Compound  Space group  Case  expt.  Method  Remark  Highest zone-center phonon [cm-1]
B2 CuZr  -  +1.5% biaxial strain in the (111) plane  -  EAM (force field)  without LO-TO splitting  194
Cd2AsI  P3m1  -  -  PET-OMAD-S+D3(BJ) (machine-learned potential)  without LO-TO splitting  225
TaSe2  P63/mmc  -  -  vdW-DF-C09  without LO-TO splitting  263
hcp titanium  -  +1.6% biaxial strain in the (0001) plane  -  PBEsol  without LO-TO splitting  209
cubic Ba2O6RuSn  Fm-3m  -  -  PBEsol  without LO-TO splitting  724
In4Te2SeS  P3m1  -  -  MACE-MPA-0+D3(BJ) (machine-learned potential)  without LO-TO splitting  238
orthorhombic Ge2NbS8Zr  Immm  -  -  MACE-MPA-0 (machine-learned potential)  without LO-TO splitting  341
monoclinic GeSi3  P2/m  -0.5% uniaxial strain along [100]  Si0.75Ge0.25 (diamond-type random alloy, Fd-3m): highest zone-centre phonon 502 cm⁻¹ (film, 300 K, Raman scattering)  PET-OMAD-S (machine-learned potential)  without LO-TO splitting  489
tetragonal Hg6STe5  P-4m2  -  -  Stillinger-Weber (force field)  without LO-TO splitting  320
cubic AgLiMgSn  F-43m  -  -  PET-MAD-S 1.6 (machine-learned potential)  without LO-TO splitting  317
orthorhombic CdSSeZn  Pmm2  +1.6% uniaxial strain along [001], other dimensions held  -  PBE  without LO-TO splitting  250
Hf2N  P42/mnm  -  -  SevenNet-l3i5 (machine-learned potential)  without LO-TO splitting  463